crystal & space group & theory & result & experiment \\
\hline
VMoO$_{5}$ & P4/n & optB88-vdW & formation energy from the elements -2.35 eV/atom & - \\
cubic double perovskite Ba$_{2}$ZnWO$_{6}$ & - & rev-vdW-DF2 & formation energy from the elements -2.65 eV/atom & - \\
Sb2O5 & C2/c & r²SCAN+D4 & lattice parameter along the a axis 12.663 Å; b-axis length 4.790 Å; lattice parameter c 5.433 Å; crystallographic angle β 103.82 degrees & a = 12.65, b = 4.78, c = 5.42 Å (powder, X-ray diffraction, on the paper's own axes) \\
spinel CdCr$_{2}$Se$_{4}$ & Fd$\bar{3}$m & BLYP & bulk modulus 57 GPa & bulk modulus = 81 GPa (powder, 300 K, synchrotron XRD in helium) \\